Simulation summary

## In5Ga3Se8 [P3m1], +2% uniaxial strain along [11-20]
rev-vdW-DF2 results
volume: 28 Å³ per atom

## Ta<sub>2</sub>TiSi<sub>2</sub>C<sub>5</sub> [P3m1], P3m1 order with 30% unlike pairs
r2SCAN results
volume: 12 Å³ per atom

## BiTe [Fm-3m], +0.75% biaxial strain in the (001) plane
WC results
volume: 33 Å³ per atom
observed: unstrained BiTe (Fm-3m): volume 33.85 Å³/atom (diffraction)

## Au7Ni2 [P-31m], -1% uniaxial strain along [1-100]
SevenNet-l3i5 (machine-learned potential) results
volume: 17 Å³ per atom

## Sn<sub>3</sub>ZrSSe<sub>7</sub> [Cm]
rev-vdW-DF2 results
volume: 27 Å³ per atom

## Sr<sub>2</sub>CuWO<sub>6</sub> [C2/m]
r2SCAN results
volume: 13 Å³ per atom
observed: Sr2CuWO6 (I4/m): volume 12.40 Å³/atom (diffraction)

## Ti<sub>2</sub>V<sub>2</sub>C<sub>3</sub>N [R-3m]
PBEsol results
volume: 9 Å³ per atom

## Cd2Mg4S5Se [P3m1]
HSE06 results
volume: 24 Å³ per atom

## SnSi<sub>4</sub>C<sub>5</sub> [Cm]
GFN1-xTB (tight binding) results
volume: 12 Å³ per atom

## SnS [Pm-3m]
mBEEF results
volume: 22 Å³ per atom
observed: SnS (Pnma): volume 24.54 Å³/atom (diffraction)

## BaSr3Au4Pb4 [C2/m]
LDA results
remark: doubtful: it relaxed to a cell whose proportions differ from the given one's by over 8%
volume: 27 Å³ per atom

## KNa2P [R3m]
PET-MAD-S 1.6 (machine-learned potential) results
volume: 31 Å³ per atom

## Th<sub>2</sub>NAsO [P2/m]
r2SCAN results
volume: 20 Å³ per atom

## NbPdSi [Pnma]
PET-OMAD-S (machine-learned potential) results
volume: 15 Å³ per atom

## CrNi<sub>2</sub> [Pnma]
MACE-MPA-0 (machine-learned potential) results
volume: 11 Å³ per atom

## Co<sub>6</sub>Al<sub>5</sub>Ga<sub>3</sub> [Pm], Pm order with 50% unlike pairs
r2SCAN results
volume: 13 Å³ per atom